DFT results

Formula; Space group; Case; Functional; Remark; Result; lab value
Ba2GdRuO6; Fm-3m, No. 225; -; r2SCAN; -; ΔEf -2.7 eV atom⁻¹; -
Ti3NbIn2C2; P3m1, No. 156; -; PBEsol; -; compression modulus 150 GPa; -
MnVO4; Cmcm; temperature: 300; r2SCAN+U; -; "four-phonon contribution to the total scattering rate of heat-carrying phonons at 300 K (BTE, r2SCAN+U) 4.0 %; mean free path at which the normalized cumulative κph reaches 0.5 at 300 K in r²SCAN+U BTE calculations 16.5 nm"; -
Sc3AlN; Pm-3m, No. 221; -; G0W0@r2SCAN; -; "G0W0 quasiparticle lifetime of electrons 2 eV above the Fermi level 3.29 fs; single-shot GW inelastic MFP of excited electrons at 2 eV 0.9 nm; single-shot GW inelastic MFP of excited electrons at 5 eV 0.3 nm; τh at 2 eV (G₀W₀) 5.1 fs; hole λ_inel (2 eV, G₀W₀) 1.8 nm"; -
CaCrF6; R-3, No. 148; -; r2SCANh; -; "calculated Eg^dir 2.37 eV; density ρ 2.99 g/cm^3; energy relative to competing phases -22 meV per atom"; -
Cu2Nb8O21; C2/m, No. 12; -; r2SCAN; -; total magnetic moment per atom 0.0 Bohr magnetons per atom; -
hexagonal MoTe2; -; -; r2SCAN+rVV10; -; compression modulus 40 GPa; bulk modulus = 39.41 GPa (powder, synchrotron X-ray diffraction in a diamond anvil cell)
KCuSe; P63/mmc, No. 194; -; r2SCAN+rVV10; -; compression modulus 43 GPa; -
Y3Cu2Ga; Cmcm; -; r2SCAN; -; "density ρ 5.75 g/cm^3; energy relative to competing phases 39 meV per atom; cohesive energy Ec 4.21 eV atom⁻¹; density of states at the Fermi level 0.75 per eV per atom"; -
In3AlSb4; P-43m, No. 215; (100)-oriented surface; r2SCAN+rVV10; -; E_surf 0.4 J m-2; -
B2 NiAl; -; -; r2SCAN; -; ΔEf -0.7 eV atom⁻¹; formation enthalpy = -118.4 kJ/mol (cubic, 298 K)
CaLaFeMoO6; Pc, No. 7; -; r2SCAN+U, with HSE06's ε∞; -; highest phonon frequency at Γ with the non-analytical term correction 710 cm⁻¹; -
Cr2Te3; P-31c; -; r2SCAN; -; compression modulus 45 GPa; -
Ba2PrAlSe5; Cmc21, No. 36; carriers: both; HSE06; without spin-orbit coupling; "HSE06 electron effective mass along the lightest direction 0.27 m_e; largest principal electron effective mass (HSE06) 1.40 m_e; conduction-band DOS effective mass from HSE06 0.54 m_e; assured m*_DOS,e (HSE06) 0.54 m_e; HSE06 Fermi surface complexity factor for electrons 1.3; assured n-type complexity factor calculated with the HSE06 hybrid functional 1.3"; -
Ta5W4; I4/mmm; (310) surface; r2SCAN+rVV10; -; E_surf 3.8 J m-2; -
CaSc4Si3O13; P63, No. 173; temperature: 300, mass of: Sc, mass: 138.9; Boltzmann equation in r2SCAN, with Sc's mass set to 138.9; -; "orientation-averaged phonon thermal conductivity at 300 K from the Boltzmann transport equation using r²SCAN and a modified mass for one element 2.95 W/(m·K); r2SCAN Boltzmann-transport lattice thermal conductivity κl along the best-conducting direction at 300 K after mass substitution on one element 3.86 W/(m·K); κ_lat along the lowest-conductivity axis (T = 300 K, BTE, r²SCAN, mass of one atomic species changed) 2.49 W/(m·K); r2SCAN-BTE phonon thermal conductivity anisotropy factor (highest/lowest direction) at 300 K after changing the atomic mass of one element 1.55; mean phonon thermal conductivity of the isotopically pure crystal at 300 K from the Boltzmann transport equation in r2SCAN, with the mass of one element altered 2.96 W/(m·K); r²SCAN BTE mode-averaged phonon linewidth normalized by frequency at 300 K with mass substitution on one element 2.10 %"; -